At the MACE-MPA-0 (machine-learned potential) level, In$_{6}$AlGaTe$_{8}$ in Amm2, #38 shows a cell volume per atom of 33.7 A^3/atom. At the GGA-PBEsol level, Ta$_{2}$Zr$_{3}$CN$_{4}$ in I4/mmm, #139 shows a cell volume per atom of 11.4 A^3/atom. At the GFN1-xTB (tight binding) level, simple cubic Si (pressurized to 10 GPa) shows a density of states N(E) averaged over approximately E$_{F}$ ± 0.2 eV of 0.585 states/eV per atom and an average Fermi velocity of 8.379 10⁵ m/s. According to SevenNet-0 (machine-learned potential), BaSrNb$_{2}$O$_{6}$ in Fm$\bar{3}$m, #225 has a shear modulus (VRH average) of 72.24 GPa, a modulus of elasticity (Hill average) of 189.8 GPa, an elastic stiffness constant C$_{11}$ of 304.4 GPa, an elastic stiffness constant C$_{12}$ of 102.0 GPa, an elastic stiffness constant C$_{44}$ of 57.50 GPa and a ν$_{H}$ of 0.313. At the LDA level, Al$_{2}$Ga$_{2}$P$_{3}$As in Pm, #6 (uniaxial strain ε = +1.6% along [100]) shows a calculated minimum direct band gap of 1.328 eV. According to GGA-PBEsol, a sheet of SnBiSbTe4 (-1.5% biaxial strain in its plane) has a calculated minimum direct band gap of 0.852 eV. According to PET-OMat-S (machine-learned potential), Ag$_{2}$CuSn in P2$_{1}$/m, #11 has a softest optical mode frequency at q = 0 (negative if unstable) of 59.01 cm⁻¹. At the PBE+D3 level, rock-salt SrS in Fm$\bar{3}$m, #225 (+3.6% biaxial strain parallel to (110)) shows a calculated minimum direct band gap of 3.074 eV. In the lab, unstrained SrS (NaCl structure, Fm-3m) shows a smallest direct gap of 4.83 eV (2 K, at X). At the LDA level, zinc-blende FeN in F$\bar{4}$3m, #216 shows a cell volume per atom of 9.0 A^3/atom. When FeN (F-43m) is measured, the volume is 9.99 Å³/atom (diffraction). According to GGA-PBEsol, In$_{3}$GaAl$_{2}$N$_{6}$ in Cm, #8 (-1.2% biaxial strain parallel to (001)) has a calculated energy gap of 0.87 eV. According to HSE03, Pb$_{2}$SnTiO$_{6}$ in P2$_{1}$/c, #14 (+3% biaxial strain parallel to (001)) has a calculated energy gap of 2.37 eV. According to Stillinger-Weber (force field), Cd2Zn2Se3Te in Pmm2 (+3.6% shear strain between [001] and [010]) has a strain energy E$_{s}$ of 3.700 meV atom⁻¹ and a shear stress of 1.212 GPa. According to PET-MAD-S 1.6 (machine-learned potential), ThCr2Si2-type SrPd$_{2}$Sb$_{2}$ (+1.5% biaxial strain parallel to (001)) has a cell volume per atom of 24.1 A^3/atom. According to MACE-MPA-0 (machine-learned potential), InAuPdSn in P3m1, #156 has a cell volume per atom of 22.0 A^3/atom. According to r²SCAN, Ge2Si in I-4m2 (+1% biaxial strain in the (110) plane) has a CBM effective mass of 0.26 m_0. According to GGA-PBEsol, GeSi$_{4}$ in R3m, #160 has a lattice constant a of 3.873 Å, a lattice parameter c of 47.40 Å, a ρ$_{calc}$ of 2.993 g cm⁻³, an average nearest-neighbor distance of 2.360 Å, a minimum first-shell coordination distance d$_{min}$ of Si of 2.348 Å and a longest Si bond length in the first coordination shell of 2.401 Å. According to PBE+U, Eu$_{3}$Au$_{8}$Sn$_{4}$ in P6$_{3}$mc, #186 has a largest on-site spin moment of 6.740 μ_B. According to LDA, NiAs-type MoN in P63/mmc (-1.2% uniaxial strain along [0001]) has a cell volume per atom of 9.7 A^3/atom. Measurements on unstrained MoN (P63mc) find a volume of 10.01 Å³/atom (diffraction). At the GGA-PBE level, B2 CoFe shows a net magnetic moment μ of 2.27 μB/atom. Experimentally, it has a saturation moment per atom of 2.5 μB (ordered CsCl type, 298 K, atomically ordered, approximate value). At the LDA level, NbW$_{2}$CN$_{2}$ in P$\bar{6}$m2, #187 ([0001] axis strained by +2.4%, remaining dimensions unchanged) shows an average nearest-neighbor distance of 2.196 Å, a minimum first-shell coordination distance d$_{min}$ of Nb of 2.243 Å and a longest Nb bond length in the first coordination shell of 2.243 Å. At the LDA level, Ge2SSe in Pmn21 (+1.6% biaxial strain in the (010) plane) (remark: doubtful) shows a CBM effective mass of 0.27 m_0. At the GGA-PBE level, PbSi3C2Ge2 in P3m1 (at 4 GPa) shows a density of states N(E) averaged over approximately E$_{F}$ ± 0.2 eV of 0.209 states/eV per atom. At the GGA-PBEsol level, α-CuAlCl$_{4}$ (uniaxial strain ε = +1% along [001]) shows an average lateral strain of -0.514 %. According to GGA-PBE, MgZnAl$_{4}$O$_{8}$ in Cm, #8 ((001) in-plane biaxial strain of +1.5%, no out-of-plane cell relaxation) has a CBM effective mass of 0.33 m_0. At the PBE+U level, LiFeO2 in Fd-3m shows a largest on-site spin moment of 4.280 μ_B. Experiment gives LiFeO2 (tetragonal, I41/amd) an ordered moment of 4.5 μB (for Fe, 77 K). At the GGA-PBEsol level, MgZnO$_{2}$ in Cm, #8 (-1% biaxial strain parallel to (010)) shows a strain energy E$_{s}$ of 1.462 meV atom⁻¹ and an average in-plane normal stress (+ tensile, − compressive) of -1.636 GPa. At the GGA-PBE level, KLaZr$_{2}$O$_{6}$ in Pmma, #51 shows a lattice constant a of 5.840 Å, a length of lattice vector b of 8.337 Å, a lattice parameter c of 5.839 Å, a ρ$_{calc}$ of 5.332 g cm⁻³, an average nearest-neighbor distance of 2.190 Å and a shortest Zr nearest-neighbor distance of 2.066 Å. According to GGA-PBE, Cu$_{2}$V$_{2}$O$_{7}$ in C2/m, #12 ([100]–[010] shear strain: +2.25%) has a net magnetic moment μ of 0.00 μB/atom. At the GGA-PBE level, Al2CoNi in P4/mmm shows a density of states N(E) averaged over approximately E$_{F}$ ± 0.2 eV of 0.456 states/eV per atom, a DOS spin polarization near E$_{F}$ of 18.79 % and a largest on-site spin moment of 0.530 μ_B. According to SevenNet-0 (machine-learned potential), Co6PtMn in P4/mmm has a softest optical mode frequency at q = 0 (negative if unstable) of 76.42 cm⁻¹. At the GGA-PBE level, Mo$_{3}$Co$_{2}$Al$_{6}$ in P$\bar{1}$, #2 shows a largest on-site spin moment of 1.100 μ_B. At the rSCAN level, In$_{2}$GaScN$_{4}$ in Pm, #6 shows a hole effective mass (harmonic mean over directions) of 0.450 m_0.